beta-PbCsI3, -4.5% (001) biaxial strain, out-of-plane dimension fixed by r2SCAN => theoretical min. direct gap 1.288 eV
Pb2SiSe4 (P21/c) by HSE06@PBE => theoretical min. direct gap 2.026 eV
Ge4SSe3 (Pm) by GW (G0W0@PBE) => theoretical min. direct gap 1.286 eV
PCl3 (P63) by HSE06@PBE => theoretical min. direct gap 5.205 eV
Sn2Ge2S3Te, ultrathin sheet by HSE06@PBE => theoretical min. direct gap 1.222 eV
GaInSe2, ultrathin sheet, uniaxially strained by +2% along a shortest lattice vector by revPBE => theoretical min. direct gap 1.281 eV
Al8Te3Se3S2 (Pm) by HSE06@PBE => theoretical min. direct gap 1.570 eV
body-centered tetragonal ZnO by LDA => theoretical min. direct gap 0.733 eV [experiment: ZnO (wurtzite, P63mc): band gap 3.37 eV (bulk)]
Ti2LaNaO6 (P4/mmm), uniaxially strained by -2.4% along [010] by PBEsol => theoretical min. direct gap 2.074 eV
AlIn2P2As (P3m1) by PBE => theoretical min. direct gap 0.468 eV
Zn4CdS4Te (R3m), +2% (0001) biaxial strain, out-of-plane dimension fixed by PBE (remark: doubtful: the gap is so narrow that the bands may be crossed or inverted) => theoretical min. direct gap 0.124 eV
Ge2Si (P3m1) by PBEsol => theoretical min. direct gap 0.671 eV
InLiK2Cl6 (P4/mmm) by PBE => theoretical min. direct gap 1.654 eV
Sn3HfS6Se2 (Cm) by AM05 => theoretical min. direct gap 0.463 eV
Zn3CdMgS5 (R3m) by PBE => theoretical min. direct gap 1.588 eV
AlAsO4 (I-4) by AM05 => theoretical min. direct gap 4.300 eV
SiGe (P-6m2), -1.5% (10-10) biaxial strain, out-of-plane dimension fixed by r2SCAN => theoretical min. direct gap 0.751 eV
layered hexagonal AlN (P63/mmc), (10-10) in-plane biaxial strain of -1.5% by GW (G0W0@PBE) => theoretical min. direct gap 4.930 eV [experiment: AlN (F-43m): smallest direct gap 5.93 eV (film, spectroscopic ellipsometry)]
SnSiO4 (I-4), +1% biaxial strain in the (110) plane by GW (G0W0@PBE) => theoretical min. direct gap 6.200 eV
Ca2SrF6 (I4/mmm), (001) in-plane biaxial strain of +2% by PBEsol => theoretical min. direct gap 6.655 eV
TiHf2S3Se3, ultrathin sheet by HSE06 => theoretical min. direct gap 1.580 eV
TiCs2Cl6 (Fm-3m), external pressure of 6 GPa by GW (G0W0@PBEsol) => theoretical min. direct gap 4.398 eV
GaInP2 (P3m1), (0001) in-plane biaxial strain of -0.8% by HSE06@PBE => theoretical min. direct gap 1.248 eV [experiment: unstrained Ga0.5In0.5P (alloy, F-43m): band gap 1.92 eV (298 K, totally disordered alloy, near 1:1 Ga:In)]
SnHf3O8 (P-43m) by r2SCAN => theoretical min. direct gap 4.442 eV